DFT results

NbMoMn4AlSn [#123]; r2SCAN+rVV10; largest local moment: 3.42 Bohr magnetons; μ0M: 1.03 T; absolute DOS spin polarization at EF: 25 %; energy of the lowest non-ferromagnetic order relative to the ferromagnetic state: 44 meV per magnetic atom
MnTa5N3 [#8]; r2SCAN meta-GGA; crystallographic density Dx: 14.14 g/cm3; cohesion energy: 7.27 eV atom⁻¹; N(EF): 0.34 per eV per atom
CaZr5C3 [#12]; r2SCAN meta-GGA (remark: the magnetic order is undecided); largest local moment: 0.20 Bohr magnetons; absolute DOS spin polarization at EF: 48 %; energy of the lowest non-ferromagnetic order relative to the ferromagnetic state: 0.0 meV per magnetic atom
Ca5GeP2 [#11]; r2SCAN meta-GGA; formation enthalpy: -1.1 eV atom⁻¹
Li2TlBi [#166]; r2SCAN+rVV10; bulk modulus: 32 GPa
Ti5Mn4 [#162]; r2SCAN meta-GGA; net magnetic moment μ: 0.4 μ_B/atom
Ni2ZrS4 [#10]; r2SCAN+rVV10; formation enthalpy: -1.0 eV atom⁻¹
Sn2NbTe6 [#10]; r2SCAN+rVV10; crystallographic density Dx: 6.45 g/cm3; decomposition energy (negative if stable): 60 meV per atom; cohesion energy: 3.47 eV atom⁻¹; N(EF): 0.29 per eV per atom
NiZrSnO6 [#150]; r2SCAN+U+rVV10; crystallographic density Dx: 6.14 g/cm3; decomposition energy (negative if stable): 136 meV per atom
V2O3 [Ia-3]; r2SCAN meta-GGA; average volume per atom: 10 Å^3/atom; vs experiment: V2O3 (R-3c): volume 9.91 Å³/atom (diffraction)
TeS2 [P21212], light: 520, lifetime: 1, gap: HSE06, bands: semilocal, shift: 0.22; a photovoltaic cell's simulation (drift-diffusion from r2SCAN+rVV10 and HSE06, with an input set by hand) (remark: with an input set by hand); PCE under a 520 nm laser: 43.6 %; open-circuit voltage (VOC) at a laser wavelength of 520 nm: 1.40 V; short-circuit responsivity under a 520 nm laser: 371 mA/W; FF under 520 nm laser irradiation: 84 %
Nb4Mn6NiBe [P-3m1], (10-10) surface, no spin; DFT (PBEsol); E_surf: 3.5 J/m2
Cs10CrAs14O4I2 [P1]; r2SCAN+rVV10; average volume per atom: 36 Å^3/atom
Al3NbO6 [#12]; r2SCAN meta-GGA; formation enthalpy: -3.1 eV atom⁻¹
Lu2Fe3Si4 [#63]; r2SCAN meta-GGA; modulus of rigidity: 67 GPa; modulus of elasticity: 171 GPa
VTlH [#129]; PET-OMat, harmonic, on a structure that the potential relaxed and DFT didn't; lowest Γ-point optical phonon frequency from a machine-learned potential (negative if imaginary): -9 1/cm; maximum phonon frequency at Γ from a machine-learned interatomic potential (no NAC): 1589 1/cm; phonon ω_min over cell-doubling q (ML potential, < 0 if imaginary): -9 1/cm; largest imaginary phonon frequency from a machine-learning potential (given as negative, 0 if none): -9 1/cm; highest phonon frequency from a machine-learned interatomic potential: 1589 1/cm